Simulation summary

- AuAg2 [P-3m1], (10-11) surface, 12.0 Å film: DFT (PBE) work function Φ 4.68 eV
- (001)-oriented Mo₂W surface [#63], 8.9 Å thick: DFT (r2SCAN) work function Φ 4.74 eV
- MoSnS₄ [#8], 2D slab, layer count 1: PBE+D3(BJ) work function Φ 5.90 eV
- WTe₂ [#31], 2D slab, 2-layer stack: DFT-LDA work function Φ 4.64 eV [experiment: WTe2 (Pmn21): work function = 4.9 eV ((001) face, laser ARPES)]
- (100)-oriented InSc₂Y₂N₅ surface [#12], 9.5 Å thick: DFT-LDA work function Φ 3.67 eV
- (100)-oriented InAl₃ surface [#139], 6.3 Å thick: DFT (PBEsol) work function Φ 4.39 eV
- (001)-oriented Al₂Ni surface [#71], 16.0 Å thick: DFT (PBE) work function Φ 4.11 eV
- (101̄0)-oriented Pb₂CGe surface [#186], 10.7 Å thick: DFT (PBEsol) work function Φ 4.26 eV